Computed values

Calculations on Al10 In1 N12 Y1 (No. 2) with DFT-PBE yield an enthalpy of formation of -0.98 eV per atom. Calculations on Al3 Ga4 Zn1 (No. 8) with DFT-PBE yield an average distance between Al and its 7 nearest neighbours of 2.717 Å and an average distance between Zn and its 7 nearest neighbours of 2.671 Å. Calculations on the (001) Ge1 Ir1 Nb1 surface (No. 62) (3.7 Å thick layer) with PET-OMAD-S (machine-learned potential) yield a surface energy of 2.09 J/m2. Calculations on neutral interstitial magnesium (Mg$_{\mathrm{i}}$) in ordered Mg$_{0.5}$Zn$_{0.5}$O (No. 65) (relative to the pure elements, supercell of 32 atoms) with DFT-PBEsol yield a defect formation energy of 0.65 eV. With PBE+D3, we obtain for the (11-20) surface of MgZnSe2 (R3m) (8.3 Å film) a calculated VBM–CBM gap of 2.23 eV. As measured, Ga2 S3 (Cc) has a volume of 21.34 Å³/atom (294 K, diffraction). With MACE-MPA-0 (machine-learned potential), we obtain for Ga2 S3 (No. 44) an average volume per atom of 23.0 Å³/atom. Calculations on the (100) surface of LiBeAs (P4/nmm) (5.6 Å film) with SCAN (remark: doubtful: it includes the strain energy of another functional's geometry) yield a surface energy of 0.74 J/m2. With DFT-PBEsol, we obtain for a carbon substitutional (CGe) in Ge (on 1 of 32 sublattice sites) (remark: doubtful: it includes the strain energy of another functional's geometry) a substitutional energy of 2.15 eV. Calculations on a neutral tellurium-site vacancy (VTe) in Cu2 Li2 Se1 Te1 (No. 99) (cell size N$_{atoms}$ = 24) with DFT-r2SCAN yield an average displacement of first-nearest-neighbor atoms away from the defect site of -0.125 Å and a displacement d$_{max}$ of the most displaced host atom of 0.293 Å. Calculations on ordered Mg$_{0.25}$Cd$_{0.75}$O (No. 215) with DFT (LDA) (remark: doubtful: it includes the strain energy of another functional's geometry) yield an enthalpy of formation of -1.49 eV per atom. Calculations on a neutral N vacancy (next to 1 Al and 3 Ga) in GaAlN2 (P3m1) (32-atom cell) with PBEsol+D3(BJ) (remark: doubtful) yield a total spin moment per cell of 0.123 μB and a maximum site-projected spin moment of 0.013 μB. Calculations on a two-dimensional crystal of Mo1 O8 Te1 Zr1 (No. 156) (layer count 1) with HSE06@PBE yield a calculated VBM–CBM gap of 5.25 eV. With DFT-r2SCAN, we obtain for Ag3 Pt1 (No. 221) (remark: doubtful) a D(E) averaged from about 0.2 eV below to about 0.2 eV above E$_F$ of 0.258 states/eV per atom. With PBE0@PBE, we obtain for a bismuth-on-arsenic substitution (BiAs) (site 1 of 2) in As2 Ga3 P1 (No. 156) (+0.5% (0001) biaxial strain ({111} of the parent cubic lattice), 5.56% Bi-doped) (remark: doubtful: differences from other cells or methods may come from unequal k-meshes, smearings or other settings) a calculated maximum bandgap in the neighbourhood of the Fermi energy of 1.889 eV and a calculated highest occupied to lowest unoccupied eigenvalue gap of 1.889 eV. With optB86b-vdW, we obtain for a selenium-on-bromine substitution (SeBr) in Br1 Cl1 Li1 Na1 (No. 160) (biaxial ε$_∥$ = -1.5% on (0001), doping level 1/7) a total spin moment per cell of 1 μB and a maximum site-projected spin moment of 0.436 μB. With DFT-PBEsol, we obtain for the (100) C54 TiGe$_2$ surface (7.5 Å thick layer) a ⟨d$_{NN}$⟩ of 2.548 Å, a film thickness t from the outermost nuclear positions of 6.287 Å and a minimum atomic pair distance r$_{min}$ of 2.531 Å. With DFT (LDA), we obtain for a two-dimensional crystal of rhombohedral CrCl$_3$ (layer count 1) an ionization potential (IP) of 6.67 eV. Experimentally, bulk Ba1 Si2 (phase not stated) has a band gap of 1.3 eV (approximate value). With r²SCAN+rVV10, we obtain for the (110) Ba1 Si2 surface (No. 141) (8.3 Å thick layer) a calculated VBM–CBM gap of 0.00 eV. With DFT-PBEsol, we obtain for TaW (Cmm2) an average volume per atom of 16.5 Å³/atom. In the lab, bulk MgSe (zinc blende, F-43m) shows a band gap of 4.05 eV (300 K). With DFT-PBEsol, we obtain for the (001) B1 MgSe surface (8.2 Å thick layer) a calculated direct band gap of 2.260 eV. In experiments on PbS (Fm-3m), the volume is 25.86 Å³/atom (120 K, diffraction). With DFT-r2SCAN, we obtain for B1 PbS an average volume per atom of 26.7 Å³/atom. With DFT-PBEsol, we obtain for a neutral niobium-on-tantalum antisite (NbTa) (site 2 of 2) in Hf1 N6 Nb3 Ta2 (No. 6) (cell size N$_{atoms}$ = 24) a D(E) averaged from about 0.4 eV below to about 0.4 eV above E$_F$ of 0.276 states/eV per atom. Calculations on a neutral cadmium-on-selenium antisite (CdSe) in Cd3 S2 Se1 (No. 156) (cell size N$_{atoms}$ = 24) with HSE06@PBE (remark: doubtful) yield a calculated highest occupied to lowest unoccupied eigenvalue gap of 0.189 eV. Calculations on Si substituting for As in zinc-blende AlAs (F-43m) (1 in 27) with MACE-MPA-0+D3(BJ) (machine-learned potential) yield a substitutional energy of 1.75 eV. Experimentally, AuCu3 (Pm-3m) has a volume of 13.08 Å³/atom (diffraction). With DFT (LDA), we obtain for L12 AuCu$_3$ an average volume per atom of 12.4 Å³/atom. Calculations on the (101) surface of Bi2O2Te (I4/mmm) (3.8 Å film) with DFT-r2SCAN (remark: doubtful: it includes the strain energy of another functional's geometry) yield a surface energy of 0.39 J/m2. Calculations on the (101) H4 Li2 Pd1 surface (No. 139) (14.7 Å thick layer) with DFT-HSE06 yield a calculated VBM–CBM gap of 2.74 eV. Calculations on EuPtAl2Ga (Fmm2) with PBEsol+U yield a D(E) averaged from about 0.4 eV below to about 0.4 eV above E$_F$ of 0.456 states/eV per atom, a spin polarization near the Fermi level of 9.84 % and a maximum site-projected spin moment of 6.693 μB. With DFT-PBEsol, we obtain for MgZr (R-3m) an average volume per atom of 21.7 Å³/atom. Experiment gives TaS2 (P63/mmc) a work function of 5.6 eV. Calculations on a two-dimensional crystal of 2H-TaS$_2$ (number of layers: 3) with DFT (LDA) yield a vacuum work function of 6.25 eV. With PBE+D3(BJ), we obtain for a two-dimensional crystal of 3R-MoSSe (layer count 1) a cleaving energy of 0.57 J/m2. Calculations on a neutral Ti vacancy in a sheet of TiSe2 (36-atom cell) with DFT-PBE (remark: doubtful) yield a vacuum work function of 5.85 eV.